## tetragonal NdSc(PO4)2 in I-4m2
HSE06 results
remark: 4f levels left out
computed minimum direct band gap: 6.05 eV
computed fundamental gap including spin–orbit effects: 5.92 eV

## orthorhombic Ba4InTaO8 in Cmmm
HSE06 results
computed minimum direct band gap: 4.99 eV

## monoclinic ordered ZnTe0.5S0.5 in Cm
HSE06 results
computed minimum direct band gap: 2.10 eV

## tetragonal ZnBeTe2 in I-42d
HSE06+D3 results
computed minimum direct band gap: 2.72 eV
computed fundamental gap including spin–orbit effects: 2.36 eV
calculated density: 5.66 g/cm3
ΔE vs. competing phases: 8 meV atom⁻¹

## ScTe2 in Pnma
r2SCAN+U+rVV10 results
computed minimum direct band gap: 0.70 eV

## orthorhombic barium dichloride
r2SCAN results
computed minimum direct band gap: 5.57 eV

## monoclinic TiW2O8 in C2/m
HSE06 results
computed minimum direct band gap: 3.88 eV
computed fundamental gap including spin–orbit effects: 3.84 eV

## orthorhombic Mg3WN4 in Pmn21
HSE06 results
computed minimum direct band gap: 4.98 eV

## Ba2ZnSb2 in Ibam
HSE06 results
computed minimum direct band gap: 0.99 eV

## orthorhombic RbZnTiOF5 in Imma
HSE06 results
computed minimum direct band gap: 5.01 eV
computed fundamental gap including spin–orbit effects: 5.01 eV
calculated density: 3.73 g/cm3
ΔE vs. competing phases: 35 meV atom⁻¹

## Hg2CdS3 in Imm2
HSE06 results
computed minimum direct band gap: 0.91 eV
computed fundamental gap including spin–orbit effects: 0.90 eV
calculated density: 6.54 g/cm3
ΔE vs. competing phases: 2 meV atom⁻¹

## orthorhombic Pb2TeBr2 in Pnma
HSEsol results
computed minimum direct band gap: 1.99 eV
computed fundamental gap including spin–orbit effects: 1.40 eV
calculated density: 7.24 g/cm3
ΔE vs. competing phases: 26 meV atom⁻¹

## rhombohedral Bi2TeS2 in R-3m
HSE06+D3 results
computed minimum direct band gap: 1.77 eV
computed fundamental gap including spin–orbit effects: 0.54 eV
calculated density: 7.40 g/cm3
ΔE vs. competing phases: 93 meV atom⁻¹

## monoclinic ordered ZnSn0.5Ge0.5N2 in Pc
HSE06 results
computed minimum direct band gap: 2.18 eV
computed fundamental gap including spin–orbit effects: 2.18 eV

## trigonal Li2HfN2 in P-3m1
HSE06 results
computed minimum direct band gap: 3.87 eV

## orthorhombic CaTi2O5 in Cmcm
r2SCAN results
computed minimum direct band gap: 2.94 eV

## GaSbO4 in Cmmm
r2SCANh results
computed minimum direct band gap: 3.00 eV
computed fundamental gap including spin–orbit effects: 3.01 eV
calculated density: 6.64 g/cm3
ΔE vs. competing phases: -102 meV atom⁻¹
measured: GaSbO4 (tetragonal, P42/mnm): density = 6.54 g/cm³ (powder, experimental density)

## rhombohedral Ba3Lu4O9 in R3
r2SCAN0 results
computed minimum direct band gap: 6.12 eV
calculated density: 8.12 g/cm3
ΔE vs. competing phases: -7 meV atom⁻¹
measured: band gap = 5.64 eV (powder, diffuse reflectance)

## orthorhombic strontium zincate (SrZnO2) in Pmc21
HSE06 results
computed minimum direct band gap: 3.05 eV
calculated density: 5.21 g/cm3
ΔE vs. competing phases: 48 meV atom⁻¹
measured: SrZnO2 (Pnma): band gap = 3.95 eV (nanostructure, optical absorption edge)

## wurtzite-stannite Cu2CdSiSe4
HSE06 results
computed minimum direct band gap: 1.57 eV

## Cd3ZnS4 in I-42m
HSE06 results
computed minimum direct band gap: 2.32 eV

## YInSe3 in Cmc21
HSE06+D3 results
computed minimum direct band gap: 2.23 eV
calculated density: 5.24 g/cm3
ΔE vs. competing phases: 58 meV atom⁻¹

## Sr2MnSbO6 in I4/m
r2SCAN+U results
computed minimum direct band gap: 1.52 eV
computed fundamental gap including spin–orbit effects: 0.81 eV

## rhombohedral Sr2SCl2 in R-3m
HSE06+D3 results
computed minimum direct band gap: 5.22 eV
computed fundamental gap including spin–orbit effects: 4.82 eV
calculated density: 3.23 g/cm3
ΔE vs. competing phases: 73 meV atom⁻¹